AlIn₂P₂As [I4̄m2] was studied in DFT (PBEsol), where its theoretical Eg equals 0.85 eV.
When unstrained SbNbO4 (Pna21) is measured, the band gap is 3.12 eV (powder). Within HSE06@PBE, SbNbO4 [Pna21] (-1% biaxial strain in the (001) plane) is found to have a theoretical Eg of 3.99 eV.
Within HSE06@PBE, ordered Cd₀.₅Zn₀.₅S [Ima2] ((100) in-plane biaxial strain of -1.5%) is found to have a theoretical Eg of 2.41 eV.
Sn4STe7 [P3m1] was studied in rev-vdW-DF2, where its theoretical Eg equals 0.00 eV.
AlInSc₄N₆ [C2/m] was studied in PBE0, where its theoretical Eg equals 2.73 eV.
ordered Mg₂Si₀.₅Ge₀.₅ [R3̄m] ((0001) in-plane biaxial strain of +0.8%) was studied in PBE+D3 (remark: doubtful: the gap is so narrow that the bands may be crossed or inverted), where its theoretical Eg equals 0.14 eV.
CuAu-ordered Ga₀.₅Al₀.₅As [P4̄m2] ((001) in-plane biaxial strain of +2%) was studied in HSE06@PBE, where its theoretical Eg equals 1.26 eV.
Si₃C [P3m1] was studied in WC, where its theoretical Eg equals 0.00 eV.
Experimentally, unstrained HfN (Fm-3m) has a band gap of 0 eV (a metal, no gap). Within r2SCAN meta-GGA, HfN [P6₃/mmc] (under uniaxial strain of +1.6% in the [0001] direction) is found to have a theoretical Eg of 0.00 eV.
NbWC₂ [P4/mmm] (lattice fixed to that of TaNbC₂) was studied in WC, where its theoretical Eg equals 0.00 eV.
enargite-type Cu₃PS₄ was studied in PBE0, where its theoretical Eg equals 2.92 eV.
Au3Cu3In2Sn [P3m1] (on the lattice of Au3Ag3In2Sn) was studied in vdW-DF-cx, where its theoretical Eg equals 0.00 eV.
La2O2Se [P-3m1] was studied in optB88-vdW, where its theoretical Eg equals 2.30 eV.
Measurements on unstrained Ga2O3 (α, corundum, R-3c) find a band gap of 5.1 eV. Within DFT (PBEsol), α-Ga₂O₃ ([0001], [11̄00] shear strain component = +3%) is found to have a theoretical Eg of 2.66 eV.
Zn5Se4Te [I-4m2] (+2% biaxial strain in the (100) plane, other dimensions held) was studied in PBE+D3(BJ), where its theoretical Eg equals 0.77 eV.
Measurements on unstrained GeO2 (rutile, P42/mnm) find an optical gap of 5.35 eV (direct-allowed transition). rutile GeO₂ ((001) biaxial strain, ε∥ = +2.4%, ε⊥ = 0) was studied in PBE0, where its theoretical Eg equals 3.38 eV.
In experiments on unstrained TiSe2 (1T, normal state (1x1x1), P-3m1), the band gap is 0.07 eV (300 K, earlier equilibrium experiments). TiSe2 [P42/nmc] (on the lattice of ZrSe2) was studied in DFT (PBE), where its theoretical Eg equals 0.00 eV.
Within TPSS, Au₆Rb₄S₅ [P31m] is found to have a theoretical Eg of 2.34 eV.
SnC [P6₃mc] (under uniaxial strain of -1.5% in the [11̄00] direction) was studied in WC, where its theoretical Eg equals 0.88 eV.
Ru₂Ta₄N₃ [C2/m] ((001) in-plane biaxial strain of -0.75%) was studied in DFT (PBEsol), where its theoretical Eg equals 0.00 eV.
Within DFT (PBE), TiBa₆SiO₁₀ [I4̄2m] is found to have a theoretical Eg of 2.91 eV.
Within HSE06 hybrid DFT, a sheet of MoTe2 (+1% biaxial strain in its plane) is found to have a theoretical Eg of 1.64 eV.
Experimentally, GaSb (F-43m) has a band gap of 0.72 eV (sphalerite, at Γ). Within DFT (PBEsol), zinc-blende GaSb [F4̄3m] (remark: doubtful: the gap is so narrow that the bands may be crossed or inverted) is found to have a theoretical Eg of 0.02 eV.
Measurements on WSSe (P3m1) find an optical gap of 1.89 eV (film, 1 layer, 4 K, reflectance contrast and photoluminescence). WSSe [Cm] (under uniaxial strain of -1.5% in the [010] direction) was studied in GLLB-SC, where its theoretical Eg equals 1.38 eV.